Simulation summary

- SrPt<sub>4</sub>As<sub>6</sub> (No. 15), Te atom occupying an As lattice site (Te<sub>As</sub>) (site 1 of 3), 1/24 substitution: r2SCAN length of lattice vector a 8.677 Å, b lattice parameter 8.408 Å, lattice parameter c 12.08 Å, average distance from the dopant site to its 4 nearest neighbors 2.615 Å, change in cell volume per atom 1.163 %
- La<sub>8</sub>P<sub>3</sub>NTe<sub>4</sub> (No. 166): r2SCAN length of lattice vector a 8.575 Å, lattice parameter c 22.28 Å
- Ti2PtNiCu2Al2 (P-4m2), Mn substituting for Ti, 1 in 8: PBEsol length of lattice vector a 4.189 Å, lattice parameter c 6.095 Å, average distance from the dopant site to its 14 nearest neighbors 2.757 Å, change in cell volume per atom -0.524 %
- YRh6Si4 (P-6m2), Pt substituting for Rh (4-fold site), 1 in 18: r2SCAN length of lattice vector a 6.979 Å, lattice parameter c 3.768 Å, average distance from the dopant site to its 4 nearest neighbors 2.492 Å, change in cell volume per atom 0.359 %
- Mg3Zn4O7 (Imm2), N substituting for O (site 4 of 4), 1 in 14: r2SCAN length of lattice vector a 3.209 Å, b lattice parameter 22.62 Å, lattice parameter c 4.587 Å, average distance from the dopant site to its 4 nearest neighbors 2.011 Å, change in cell volume per atom 0.717 %
- Ga<sub>2</sub>Al<sub>5</sub>N<sub>7</sub> (No. 44), O atom occupying a N lattice site (O<sub>N</sub>) (site 2 of 4), doped with 7.14% oxygen: r2SCAN length of lattice vector a 3.127 Å, b lattice parameter 21.83 Å, lattice parameter c 4.399 Å, average distance from the dopant site to its 4 nearest neighbors 1.992 Å, change in cell volume per atom 0.277 %
- A15 Nb3Pt (Pm-3n), Ru substituting for Pt, 25% Ru: r2SCAN length of lattice vector a 5.165 Å, average distance from the dopant site to its 12 nearest neighbors 2.858 Å, change in cell volume per atom -0.328 %
- In<sub>3</sub>GaAs<sub>3</sub>Sb (No. 160): r2SCAN length of lattice vector a 4.326 Å, lattice parameter c 42.33 Å
- ThSi2-type YSi<sub>2</sub> (No. 141), Ag atom occupying an Y lattice site (Ag<sub>Y</sub>), doped with 10% silver: r2SCAN length of lattice vector a 3.961 Å, lattice parameter c 14.65 Å, average distance from the dopant site to its 12 nearest neighbors 3.055 Å, change in cell volume per atom -0.129 %
- Mn<sub>2</sub>AgSnSe<sub>4</sub> (No. 121): PBEsol length of lattice vector a 5.858 Å, lattice parameter c 11.86 Å
- MgCd<sub>4</sub>HgTe<sub>6</sub> (No. 8), Cl atom occupying a Te lattice site (Cl<sub>Te</sub>) (site 1 of 6), 1/18 substitution: r2SCAN length of lattice vector a 15.42 Å, b lattice parameter 4.668 Å, lattice parameter c 13.09 Å, average distance from the dopant site to its 4 nearest neighbors 3.043 Å, change in cell volume per atom 1.067 %
- Sc<sub>2</sub>Ge<sub>2</sub>Te<sub>5</sub> (No. 160): r²SCAN+rVV10 length of lattice vector a 4.083 Å, lattice parameter c 54.24 Å
- ZnIn2 (Fm-3m), Cd substituting for In, 1 in 16: r2SCAN length of lattice vector a 6.531 Å, average distance from the dopant site to its 4 nearest neighbors 2.821 Å, change in cell volume per atom -0.517 %
- Ba<sub>3</sub>IrO<sub>7</sub> (No. 127): r2SCAN length of lattice vector a 7.833 Å, lattice parameter c 5.662 Å, mass density 6.847 g/cm^3, ⟨d<sub>NN</sub>⟩ 2.190 Å, separation of the closest pair of atoms 1.865 Å
- TiNiGa (P-62m): r2SCAN length of lattice vector a 6.702 Å, lattice parameter c 3.157 Å, mass density 7.151 g/cm^3, ⟨d<sub>NN</sub>⟩ 2.482 Å, separation of the closest pair of atoms 2.404 Å; vs measured: a = 6.798, c = 3.167 Å (diffraction)
- TiIr<sub>2</sub>Cu (No. 123), Ni atom occupying a Cu lattice site (Ni<sub>Cu</sub>), 1/8 substitution: r2SCAN length of lattice vector a 3.906 Å, lattice parameter c 3.579 Å, average distance from the dopant site to its 12 nearest neighbors 2.674 Å, change in cell volume per atom -0.276 %